Calculated properties

Measurements on unstrained La2O3 (Ia-3) find a volume of 18.62 Å³/atom (diffraction). hexagonal lanthana (space group #164) (+1.5% strain applied along the [1-100] axis) was studied in WC, where its atomic volume equals 16.1 A^3/atom.
tetragonal SrTi2Ir3 (space group #123) was studied in r2SCAN meta-GGA, where its atomic volume equals 17.3 A^3/atom.
Zr2Cd3 (space group P4/nmm) was studied in MACE-MPA-0 (machine-learned potential), where its atomic volume equals 21.8 A^3/atom.
monoclinic Ag2HgSnS3Se (space group #8) (+2% strain applied along the [010] axis) was studied in BEEF-vdW, where its atomic volume equals 27.3 A^3/atom.
Experiment gives unstrained CaMg2Bi2 (P-3m1) a volume of 29.57 Å³/atom (173 K, diffraction). Within DFT (PBEsol), trigonal CaMg2Bi2 (space group #164) (-1.5% isotropic strain within the (0001) plane) is found to have an atomic volume of 28.9 A^3/atom.
Within HSE06 hybrid DFT, monoclinic Na3Eu2BiS6 (space group #12) is found to have an atomic volume of 23.7 A^3/atom.
monoclinic Mg2Sn4Bi3As (space group #8) was studied in r2SCAN meta-GGA, where its atomic volume equals 29.4 A^3/atom.
ZrIr2Zn (space group P4/mmm) was studied in r2SCAN+SOC, where its atomic volume equals 15.5 A^3/atom.
Within DFT (PBEsol), monoclinic Sr2LaTaO6 (space group #12) is found to have an atomic volume of 14.9 A^3/atom.
Within r2SCAN meta-GGA, orthorhombic Sr2YScAg4Zn2 (space group #21) is found to have an atomic volume of 24.5 A^3/atom.
orthorhombic Mn2B2Si (space group #65) (-1.6% isotropic strain within the (001) plane) was studied in SCAN+rVV10, where its atomic volume equals 8.1 A^3/atom.
Within HSE06 hybrid DFT, tetragonal Ta2CoRu5 (space group #139) (P = 1.5 GPa) is found to have an atomic volume of 13.8 A^3/atom.
Within LAK, orthorhombic TaVSn (space group #74) is found to have an atomic volume of 18.1 A^3/atom.
Within DFT-LDA, orthorhombic Ba4Au2CuAgAs4 (space group #44) is found to have an atomic volume of 25.3 A^3/atom.
Within r2SCAN meta-GGA, Pb2ZrNbO6 (space group R3m) is found to have an atomic volume of 14.1 A^3/atom.
rhombohedral InGa5Sb6 (space group #146) was studied in HSE06 hybrid DFT, where its atomic volume equals 29.8 A^3/atom.
cubic Ba4C3F (space group #221) was studied in DFT-LDA, where its atomic volume equals 22.6 A^3/atom.
cubic Hf3ZrO (space group #221) was studied in MACE-MPA-0 (machine-learned potential), where its atomic volume equals 18.0 A^3/atom.
cubic TiIrAgGa (space group #216) was studied in WC, where its atomic volume equals 15.1 A^3/atom.
Within DFT (PBEsol), tetragonal CoPt2Pd (space group #123) is found to have an atomic volume of 13.9 A^3/atom.
rhombohedral ordered In1.5Al0.5O3 (space group #146) was studied in HSE12s+SOC, where its atomic volume equals 11.3 A^3/atom.
Within r2SCAN meta-GGA, monoclinic ordered Hf0.25Zr0.75O2 (space group #10) is found to have an atomic volume of 12.8 A^3/atom.
rhombohedral Ga2Al3P3Sb2 (space group #160) was studied in DFT (PBEsol), where its atomic volume equals 23.5 A^3/atom.
Within PET-OMat-S (machine-learned potential), tetragonal InAl2 (space group #139) is found to have an atomic volume of 20.3 A^3/atom.